First-principles data

| formula | space group | case | functional | remark | volume [Å³/atom] | observed |
|---|---|---|---|---|---|---|
| La₃Ag | P6₃/mmc, hexagonal | - | PET-MAD-S 1.6 (machine-learned potential) | doubtful: it relaxed to a cell whose proportions differ from the given one's by over 8% | 29.6 | - |
| WC-type NbN | P-6m2 | +1.5% biaxial strain in the (11-20) plane | DFT (PBE) | - | 11.2 | unstrained NbN (P-6m2): volume 10.44 Å³/atom (diffraction) |
| CsCuO2 | Cmcm | -0.75% biaxial strain in the (001) plane | PET-MAD-S 1.6 (machine-learned potential) | - | 21.5 | unstrained CsCuO2 (Cmcm): volume 21.59 Å³/atom (diffraction) |
| Pb₄SSeTe₂ | Pmm2, orthorhombic | - | GFN1-xTB (tight binding) | - | 27.3 | - |
| HfNb₂CN₂ | P3m1, trigonal | (112̄0) plane strained biaxially by +2% | DFT (r2SCAN) | - | 11.5 | - |
| alpha-cristobalite SiO₂ | - | pressure: 6 GPa | r2SCAN+rVV10 | - | 11.2 | SiO2 (P41212) at ambient pressure: volume 14.27 Å³/atom (296 K, diffraction) |
| Rb | Im3̄m, cubic | - | DFT (PBE) | - | 91.1 | volume 87.10 Å³/atom (5 K, diffraction) |
| cubic GeSe | - | - | revTPSS | - | 21.0 | GeSe (Pnma): volume 22.91 Å³/atom (diffraction) |
| YSc₂In₂N₅ | I4mm, tetragonal | - | DFT (r2SCAN) | - | 12.7 | - |
| In₂Ga₅AlN₈ | P3m1, trigonal | (0001) plane strained biaxially by +1.6% | DFT (PBE) | - | 13.0 | - |
| spinel CdCr₂S₄ | - | (001) plane strained biaxially by -1% | DFT (PBE) | - | 19.4 | unstrained CdCr2S4 (Fd-3m): volume 19.05 Å³/atom (diffraction) |
| Sr2HfRuO6 | I4/m | - | SevenNet-0 (machine-learned potential) | - | 13.2 | - |
| InGa₂BN₄ | Cm, monoclinic | pressure: 20 GPa | MACE-MPA-0 (machine-learned potential) | - | 10.0 | - |
| MoPtNiAl3 | Amm2 | - | DFT (PBEsol) | - | 13.7 | - |
| Ga₂S₃ | R3̄c, rhombohedral | - | MACE-MPA-0 (machine-learned potential) | - | 18.8 | Ga2S3 (Cc): volume 21.34 Å³/atom (294 K, diffraction) |
| Mg3Sn | Pm-3m | - | DFT (r2SCAN) | - | 22.0 | - |
| C54 TiSi₂ | Fddd, orthorhombic | - | DFT (r2SCAN) | - | 14.0 | volume 14.14 Å³/atom (diffraction) |
| Ta₃V | P2/m, monoclinic | - | PET-OMAD-S (machine-learned potential) | - | 16.6 | - |
| LiAgN₂O₄ | Cm, monoclinic | - | DFT (PBE) | - | 13.0 | - |
| Mg2SnS4 | Pnma | - | MACE-MPA-0 (machine-learned potential) | - | 22.2 | - |
| monoclinic ZrO₂ | - | -1% [010] uniaxial strain | SevenNet-l3i5+D3(BJ) (machine-learned potential) | - | 12.0 | unstrained ZrO2 (P21/c): volume 11.72 Å³/atom (diffraction) |
| Pb2HfTiO6 | I4/m | - | DFT (PBE) | - | 13.3 | - |
| rock-salt ScAs | Fm-3m | - | DFT (PBEsol) | - | 19.9 | volume 20.39 Å³/atom (diffraction) |
| alpha-Si₃N₄ | - | (0001) plane strained biaxially by -1% | DFT (PBE) | - | 10.5 | unstrained Si3N4 (P31c): volume 10.49 Å³/atom (diffraction) |